Simulation summary

- ZnCaLi2Sb2 (space group P-4m2, No. 115): PET-OMat-S (machine-learned potential) bulk modulus 34 GPa
- Rb2Sb2STe2Se (space group P1, No. 1): optB86b-vdW (remark: doubtful: it includes the strain energy of another functional's geometry) formation energy -0.61 eV/atom
- Nb3B4 (space group Immm, No. 71): WC density of states within about 0.2 eV of the Fermi level 0.291 states/eV per atom
- SrPbCu2O2S2 (space group P3m1): optB88-vdW formation energy -1.20 eV/atom
- HfNb2Ti3N6 (space group P312), on the lattice of HfNb2Mo3N6: DFT (PBEsol) mean distance to the nearest neighbour 2.175 Å, mean distance from the Ti site to its 6 nearest neighbours 2.180 Å
- Lu2MgGeO6 (space group R3, No. 146), under biaxial strain of +2.4% in the (0001) plane: DFT (r2SCAN) lowest optical phonon at the zone centre (negative if imaginary) 115.9 cm⁻¹, mean electronic relative permittivity 3.898, long-wavelength refractive index (mean over directions) 1.974, birefringence (extraordinary less ordinary index) -0.057
- EuGe2-type BaSi2: WC density of states within about 0.2 eV of the Fermi level 0.325 states/eV per atom, mean Fermi velocity 5.483 10⁵ m/s
- Al6BAs7 (space group R3m, No. 160): LC-ωPBE+SOC computed smallest direct gap 5.460 eV
- Rb2GeF4Br2 (space group I4/mmm, No. 139), under biaxial strain of +0.75% in the (100) plane: DFT (r2SCAN) (remark: without LO-TO splitting) highest zone-center phonon 582 cm-1
- WO2Cl2 (space group Pmc21, No. 26), under biaxial strain of -1% in the (100) plane: hybrid DFT (HSE06) computed band gap 2.99 eV [observed: unstrained WO2Cl2 (Cc): band gap 2.8 eV (UV-vis diffuse reflectance)]
- AuInSc2O6 (space group P-1, No. 2): r²SCAN+D3(BJ) (remark: doubtful: it includes the strain energy of another functional's geometry) formation energy -2.45 eV/atom
- Pd5SiAs (space group P4/mmm, No. 123): hybrid DFT (HSE06) lowest optical phonon at the zone centre (negative if imaginary) 66.08 cm⁻¹
- InLiS2 (space group P-4m2, No. 115): PET-OMat-S (machine-learned potential) (remark: without LO-TO splitting) highest zone-center phonon 350 cm-1 [observed: InLiS2 (Pna21): highest zone-centre phonon 400 cm⁻¹ (at room temperature, by infrared reflectivity, on a single crystal)]
- Mo2WAl (space group Fm-3m): MS2 volume 15.2 Å³/atom
- Bi2HgZnAs2 (space group Pm, No. 6): AM05 density of states within about 0.2 eV of the Fermi level 0.382 states/eV per atom
- stannite-type HgCu2GeS4, strained +2.25% in shear between [001] and [110]: MACE-MPA-0+D3(BJ) (machine-learned potential) lowest optical phonon at the zone centre (negative if imaginary) 35.92 cm⁻¹
- Au (space group Im-3m, No. 229): hybrid DFT (HSE06) density of states within about 0.2 eV of the Fermi level 0.232 states/eV per atom, mean Fermi velocity 17.08 10⁵ m/s
- Ir2Si (space group P-62m, No. 189): hybrid DFT (HSE06) volume 13.7 Å³/atom
- FeIrSrB2 (space group I-4m2, No. 119): SevenNet-l3i5 (machine-learned potential) volume 15.6 Å³/atom
- Al4In3SbAs6 (space group Cm, No. 8): DFT (r2SCAN) volume 25.9 Å³/atom
- Sr4Po3S (space group Pm-3m, No. 221): optB88-vdW hole mass (harmonic mean over directions) 0.293 m_e, shear modulus (Hill average) 21.85 GPa, Young's modulus (Hill average) 54.10 GPa, highest zone-centre vibration of the computed cell 136.7 cm⁻¹, Poisson's ratio (Hill average) 0.238, longitudinal speed of sound in a polycrystal 3.359 km/s
- InAuTe4 (space group C2/m, No. 12), under biaxial strain of +3% in the (001) plane: hybrid DFT (HSE06) (remark: doubtful: the cell's symmetry or starting geometry may have kept it from a lower structure) lowest optical phonon at the zone centre (negative if imaginary) -69.76 cm⁻¹
- IrRuMoMg (space group F-43m, No. 216), cell parameters taken from MgTaRuIr: DFT (r2SCAN) mean distance to the nearest neighbour 2.701 Å, mean distance from the Mo site to its 8 nearest neighbours 2.701 Å
- TiTa4Mo (space group C2/m), +0.75% uniaxial strain along [100]: DFT (r2SCAN) lowest optical phonon at the zone centre (negative if imaginary) 102.1 cm⁻¹
- AlSr2O4 (space group I4/mmm, No. 139): hybrid DFT (HSE06) (remark: without LO-TO splitting) highest zone-center phonon 601 cm-1
- Co2CeMgP2 (space group P-3m1, No. 164): PBEsol+SOC density of states within about 0.2 eV of the Fermi level 1.415 states/eV per atom
- GaInFeMn (space group Pmmm, No. 47), under biaxial strain of -2% in the (010) plane: hybrid DFT (HSE06) computed band gap 0.00 eV
- LaCuO2 (space group P63/mmc), +1% biaxial strain in the (0001) plane, other dimensions held: HSE06+BSE (remark: doubtful) binding energy of the lowest direct exciton 0.769 eV, energy of the lowest bright exciton 3.335 eV, refractive index at 589 nm with excitons 2.279
- B2NP (space group P-4m2, No. 115), at p = 4 GPa: DFT (PBEsol) lowest optical phonon at the zone centre (negative if imaginary) 399.4 cm⁻¹
- C15 NbCo2 (space group Fd-3m), +3% biaxial strain in the (001) plane, other dimensions held: DFT (PBEsol) lowest optical phonon at the zone centre (negative if imaginary) -79.66 cm⁻¹
- NiZrO3 (space group R-3): rigid-ion Morse (force field) (remark: without LO-TO splitting) highest zone-center phonon 789 cm-1
- ZnMg4Se5 (space group R3m, No. 160): SevenNet-l3i5 (machine-learned potential) elastic constant C44 15.57 GPa, Poisson's ratio (Hill average) 0.325, longitudinal speed of sound in a polycrystal 4.448 km/s, transverse speed of sound in a polycrystal 2.267 km/s, elastic Debye temperature 254.1 K